PBE gives Mn₂P [#189] a unit cell dimension a of 6.073 angstrom, a cell parameter along the c axis of 3.257 angstrom, a calculated density of 6.744 g/cc and an average nearest-neighbor distance of 2.320 angstrom. As measured, Mn2P (P-62m) has a = 6.081, c = 3.46 Å (Fe2P type, Mn-rich limit) and a density of 6.333 g/cm³ (X-ray).
r²SCAN predicts that AgMg2GaSe4 [Pmn21] has a volume of 25.6 Å3/atom.
r²SCAN gives Co₂O₄Tc [#74] a net magnetic moment μ of 0.42 μB per atom.
PBE predicts that Pt [Fm-3m] has a second-order elastic constant C44 of 66.51 GPa. Experimentally, it has a C44 of 76.5 GPa (single crystal, 300 K).
PBE predicts that Si [C2/m] has a volume of 21.3 Å3/atom. Measurements on Si (Fd-3m) find a volume of 20.02 Å³/atom (298 K, diffraction).
r²SCAN gives HfS₅SeSn₂ [#156] a reciprocal of the direction-averaged inverse hole effective mass of 0.583 m₀.
PBEsol gives F₂HfTe [#123] (remark: without LO-TO splitting) a top zone-centre optical mode of 448 cm⁻¹.
PET-OMAD-S (machine-learned potential) predicts that GeN₂OSi [#9] ((001) plane strained biaxially by -3%) has a volume of 12.2 Å3/atom.
r²SCAN predicts that PbSb2O6 [P-31m] (+1.6% biaxial strain in the (10-10) plane) has a lowest ω_opt(Γ) (< 0 if imaginary) of 60.81 cm⁻¹, an average high-frequency dielectric constant of 4.057 and a n_avg (long-wavelength limit, mean over directions) of 2.014. In experiments on unstrained PbSb2O6 (P-31m), the refractive index is 1.92 (at 589 nm, along c, immersion in Cargille liquids).
RPBE gives ordered Sn₀.₅Si₀.₅O₂ [#65] ((010) plane strained biaxially by -1.2%) (remark: without LO-TO splitting) a top zone-centre optical mode of 809 cm⁻¹.
PET-OMat-S (machine-learned potential) gives GaInO₄Zn [#160] ((0001)-plane biaxial strain: +2.4%, cell clamped out of plane) (remark: without LO-TO splitting) a top zone-centre optical mode of 568 cm⁻¹.
vdW-DF-cx gives AlO₈Sr₄V [#12] (remark: doubtful) an effective mass of electrons of 1.57 m₀.
r²SCAN gives CoNiRuSi₆ [#156] an average DOS within approximately ±0.2 eV of the Fermi level of 0.310 states/eV per atom.
LDA predicts that a two-dimensional crystal of MoSeTe (biaxially strained in plane by +4.8%) (remark: doubtful) has an E_vac − E_VBM of 5.64 eV.
r²SCAN predicts that Au2PbP2 [Cmcm] (remark: doubtful: it includes the strain energy of another functional's geometry) has a ΔHf of -0.19 eV per atom.
PBE gives alpha-HNaO an effective mass of electrons of 0.49 m₀.
TPSS gives PtS [#194] an average DOS within approximately ±0.2 eV of the Fermi level of 0.543 states/eV per atom.
PBE predicts that ordered CdS₀.₁₂₅Se₀.₈₇₅ [#6] (applied [100]–[001] shear of +2.25%) has an effective mass of electrons of 0.08 m₀.
PET-OMAD-S (machine-learned potential) predicts that ordered Ge₀.₂₅Si₀.₇₅ [#160] (external pressure of 2 GPa) has a lowest ω_opt(Γ) (< 0 if imaginary) of 79.97 cm⁻¹.
LDA gives CrSe₂ [#205] a net magnetic moment μ of 0.71 μB per atom.
PBEsol predicts that As₂B₅P₃ [#160] has an aggregate shear-wave velocity VS of 6.073 km/s and an elastic-constant Debye temperature TD of 858.1 K.
SevenNet-0 (machine-learned potential) predicts that TiVO4 [I-4m2] (remark: without LO-TO splitting) has a top zone-centre optical mode of 482 cm⁻¹.
PET-OMAD-S+D3(BJ) (machine-learned potential) gives MgO₃Zn₂ [#36] ((010) plane strained biaxially by -2%) an E_strain of 4.849 meV atom⁻¹ and an average in-plane stress (tensile positive) of -3.274 GPa.
PBE+U predicts that skutterudite EuP₁₂Ru₄ has a unit cell dimension a of 8.099 angstrom. In the lab, EuP12Ru4 (Im-3) shows a = 8.041 Å (X-ray diffraction).